First-principles data

Pr5Si3 in I4/mcm
functional: r2SCAN
volume: 27.4 Å³ per atom

TiMgKBr6 in Cc
functional: r²SCAN+U+rVV10
volume: 31.2 Å³ per atom

V2CrCoIr2Al2 in P-4m2
functional: r2SCAN
volume: 13.1 Å³ per atom

Fe5Hf2B4 in Fmmm
functional: r2SCAN
volume: 10.7 Å³ per atom

Rh3NiTl2F12 in R-3m
functional: r²SCAN+U
volume: 15.8 Å³ per atom

Co2Hf2Y in I4/mmm
functional: r2SCAN
volume: 19.0 Å³ per atom

Tl7Hg2 in P-3m1
functional: r2SCAN
volume: 29.4 Å³ per atom

NiY3Te in C2/m
functional: r²SCAN+rVV10
volume: 25.7 Å³ per atom

C4H12N2O13Sr2 in P-1
functional: r²SCAN+rVV10
volume: 10.5 Å³ per atom

SrIrPdGe2 in I-4m2
functional: r2SCAN
volume: 19.5 Å³ per atom

Sn3Co2La9 in P-3m1
functional: r2SCAN
volume: 30.5 Å³ per atom

Zn3Ti12Sb in Pmmm
functional: r2SCAN
volume: 16.5 Å³ per atom

SnPd2Mg in P4/mmm
functional: r2SCAN
volume: 16.8 Å³ per atom

VRbF4 in C2/c
functional: r²SCAN+U
volume: 15.3 Å³ per atom

Hf4C2TeSe in P-6m2
functional: r2SCAN
volume: 16.7 Å³ per atom

CaCrO4·H2O in Pbca
functional: r2SCAN
volume: 11.3 Å³ per atom
experiment: volume = 11.57 Å³/atom (diffraction)